First-principles data

scandium yttrium nitride (ScYN2) in P2/m; DFT (PBEsol); average volume per atom: 12.8 Å³/atom
Zr-Ni-Cu compound ZrNi2Cu3 in P6/mmm; DFT (r2SCAN); average volume per atom: 13.1 Å³/atom
rock-salt CaO in Fm-3m, -2% (111) biaxial strain; rigid-ion Morse (force field); average volume per atom: 13.3 Å³/atom [measured: unstrained CaO (Fm-3m): volume 13.94 Å³/atom (298 K, diffraction)]
magnesium tungsten fluoride (MgWF6) in Fm-3m; DFT (r2SCAN); average volume per atom: 15.2 Å³/atom
ScGa4N5 in I-4m2; DFT (r2SCAN); average volume per atom: 12.0 Å³/atom
strontium calcium arsenide (SrCa2As2) in P-3m1; PET-OMat-S+D3(BJ) (machine-learned potential); average volume per atom: 29.6 Å³/atom
Mn3Pb in P63/mmc; DFT (r2SCAN); average volume per atom: 18.2 Å³/atom
YTiRu2 in P4/mmm; DFT (PBEsol); average volume per atom: 16.4 Å³/atom
cesium silver gold oxide (Cs6AgAuO2) in P-6m2; AM05; average volume per atom: 38.7 Å³/atom
Ti-Pd compound Ti5Pd3 in P4/mmm; DFT (r2SCAN); average volume per atom: 15.8 Å³/atom
magnesium scandium titanium nitride (MgScTi2N) in P4/mmm; hybrid DFT (HSE06); average volume per atom: 15.5 Å³/atom
La-Mg-Ag-In compound LaMgAg2In2 in P-3m1; HISS; average volume per atom: 24.1 Å³/atom
scandium thallium indium telluride (Sc3TlIn2Te6) in C2/m; DFT (PBEsol); average volume per atom: 29.4 Å³/atom
La3InS in Pm-3m; PET-OMat-S (machine-learned potential); average volume per atom: 33.4 Å³/atom
zinc-blende InSb in F-43m, 1 GPa; DFT (r2SCAN); average volume per atom: 34.5 Å³/atom [measured: InSb (F-43m) at ambient pressure: volume 34.12 Å³/atom (diffraction)]
CuTl2PSe2 in I-4m2; hybrid DFT (HSE06); average volume per atom: 26.3 Å³/atom